DFT results

magnesium lead hydride (Mg3PbH2) (space group Cmcm) | r2SCAN | bulk elastic modulus 49 GPa
Ba-Pt-Cu-Sn compound Ba2Pt3CuSn4 (space group P-4m2), under uniaxial strain of +4.5% in the [001] direction, other dimensions fixed | PBEsol | calculated bandgap energy 0.00 eV
Mg2ZnGeO4 (space group C2/m) | LDA (remark: doubtful: it includes the strain energy of another functional's geometry) | formation energy from the elements -2.07 eV per atom
scheelite-type BaMoO4 (space group I4_1/a), ε_biax = +1.5% in the (001) plane | r2SCAN | strain energy 2.163 meV/atom | mean biaxial stress (tension positive) 1.516 GPa
alpha-Bi2O3 (space group P2_1/c) | PBEsol | calculated bandgap energy 2.09 eV [lab value: band gap = 2.8 eV (α, monoclinic)]
rutile-type SiO2 | PBE0 | calculated direct band gap 8.530 eV [lab value: optical gap = 8.75 eV (single crystal, 290 K, optical absorption threshold)]
Os4Al (space group I4/m) | WC | electronic density of states near the Fermi level (within about 0.2 eV) 0.921 states/eV per atom
Ta-Ni-Al compound TaNi4Al5 (space group P4/mmm) | HSE06 | calculated bandgap energy 0.00 eV
Cu2ZnSnO4 (space group P-1), P-1 order | SevenNet-0 (machine-learned potential) | bulk elastic modulus 120 GPa
TiCu2Al (space group P63/mmc), +1.5% biaxial strain in the (0001) plane | EAM (force field) | strain energy 3.561 meV/atom | mean biaxial stress (tension positive) 2.394 GPa
Mo4S6TeSe (space group Pm) | LDA | electron effective mass m* 0.60 m0
Mg3P2O8 (space group Cmce), ε_biax = -1% in the (001) plane | HSE06 | calculated direct band gap 7.655 eV
Bi2TeO6 (space group Cmce), -2% biaxial strain in the (100) plane | PBEsol | strain energy 8.286 meV/atom | mean biaxial stress (tension positive) -4.727 GPa
Mn4PtPd2Ni3 (space group P4mm) | r2SCAN | single-crystal elastic constant C13 148.1 GPa | single-crystal elastic constant C33 198.7 GPa | single-crystal elastic constant C44 105.8 GPa | max. atomic spin moment ms 4.025 μ_B | Poisson's ratio (Hill) 0.319 | longitudinal sound velocity vl (polycrystalline) 5.016 km/s
silver lithium titanium sulfide (Ag2Li2TiS4) (space group I-42m), ε_[001] = +2%, uniaxial | r2SCAN | V/N 21.2 Å^3/atom
Pd-Cd compound Pd3Cd (space group Pm-3m) | PBEsol | V/N 15.5 Å^3/atom
K2HgSiTe4 (space group I-42m) | HSE06 | calculated bandgap energy 1.57 eV
K4HgP2 (space group R-3m), -0.5% biaxial strain in the (11-20) plane | r2SCAN | V/N 35.5 Å^3/atom [lab value: unstrained K4HgP2 (R-3m): volume = 35.78 Å³/atom (diffraction)]
SrMgNiPdSi2 (space group P2_1/m) | r2SCAN | electronic density of states near the Fermi level (within about 0.4 eV) 0.422 states/eV per atom | configurational energy (P2/m ordering taken as zero) 0.794 meV/atom
strontium scandium oxide (Sr3Sc2O7) (space group I4/mmm) | AM05 (remark: doubtful: it includes the strain energy of another functional's geometry) | formation energy from the elements -2.74 eV per atom
Au-Pb compound Au2Pb3 (space group P6_3/mmc), ε_biax = +0.5% in the (0001) plane | HSE06 | electronic density of states near the Fermi level (within about 0.2 eV) 0.447 states/eV per atom | strain energy 0.215 meV/atom | mean biaxial stress (tension positive) 0.234 GPa
Ni7Ge (space group P-6m2) | r2SCAN (remark: doubtful) | bulk elastic modulus 208 GPa
ScMnPd2 (space group P4/mmm) | MACE-MPA-0 (machine-learned potential) | lowest optical phonon frequency at Γ (imaginary shown as negative) 107.2 cm⁻¹
zirconium molybdenum silicide (ZrMoSi) (space group Pnma), ε_biax = +1.5% in the (001) plane | r2SCAN | V/N 17.2 Å^3/atom